DFT results

formula & space group & method & energy of formation [eV per atom] & measured \\
\hline
Ta$_8$GeTe$_2$ & I4/mmm & PBE & -0.2 & - \\
Ba$_3$CaAu$_2$Bi$_2$ & P4$_2$/mcm & r2SCAN+rVV10 & -1.0 & - \\
SrCu$_2$P$_4$ & Fddd & r²SCAN & -0.5 & - \\
NaLi$_2$PO$_4$ & I$\bar{4}$2m & HSE06 & -2.4 & - \\
La$_2$AgFeO$_6$ & P2$_1$/c & r2SCAN+U & -2.4 & - \\
CrV3Se4 & P2/m & r²SCAN & -0.9 & - \\
La$_3$Pd$_3$GeP$_2$ & P6$_3$/mmc & r²SCAN & -1.3 & - \\
BeFe$_2$O$_4$ & Fd$\bar{3}$m & r2SCAN+U & -1.9 & - \\
Rb3KBr4 & Pm-3m & r²SCAN & -2.0 & - \\
K2MoCl6 & P4/mnc & r2SCAN+U+rVV10 & -1.7 & K2MoCl6 (Fm-3m): formation enthalpy -1464 kJ/mol \\
Cs2CrSiN4 & F-43m & r2SCAN+rVV10 & -0.8 & - \\
CsCr$_2$F$_6$ & Pnma & r2SCAN+U & -3.0 & - \\
scheelite-type TmVO$_4$ & - & PBE & -3.0 & - \\
B1 NpAs & - & r2SCAN+rVV10 & -1.3 & - \\
K3V3O8 & P-3m1 & r2SCAN+U & -2.5 & - \\
KAuTe & P6$_3$/mmc & r2SCAN+rVV10 & -0.7 & - \\
MgBe$_2$O$_3$ & Cmc2$_1$ & r2SCAN0 & -3.0 & - \\
KNaSnSb$_2$ & I$\bar{4}$m2 & HSEsol & -0.3 & - \\
Fe4O3(PO4)2 & P-1 & PBE & -1.7 & - \\
Cs$_2$AsCl$_5$ & Cmcm & r2SCAN+rVV10 & -1.7 & - \\
Ta5NiSi2 & I4/mcm & r²SCAN & -0.5 & - \\
PtGa2WO6 & Cmmm & r²SCAN & -1.6 & - \\
Li$_2$MnReO$_6$ & R3 & r²SCAN & -2.0 & - \\
PbNi3O6 & C2/m & r²SCAN & -1.1 & - \\
half-Heusler LuPtBi & - & r2SCAN+D4 & -1.1 & - \\
Tl$_3$WO$_3$F$_3$ & R3 & r2SCAN+rVV10 & -2.1 & - \\
Y$_3$Pd$_4$ & R$\bar{3}$ & r²SCAN & -0.9 & formation enthalpy -650 kJ/mol (give or take 0.038, by direct-synthesis calorimetry) \\
NaAuSe & Cmcm & r2SCAN+rVV10 & -0.7 & - \\
CoMn$_3$O$_4$ & Cmmm & r2SCAN+U & -1.8 & - \\
Ir2NbGa & P63/mmc & PBE & -0.5 & - \\
La$_2$ZnVO$_6$ & P2$_1$/c & r2SCAN+U & -3.1 & - \\
SrCaNb$_2$O$_6$ & Pmc2$_1$ & r²SCAN & -3.1 & - \\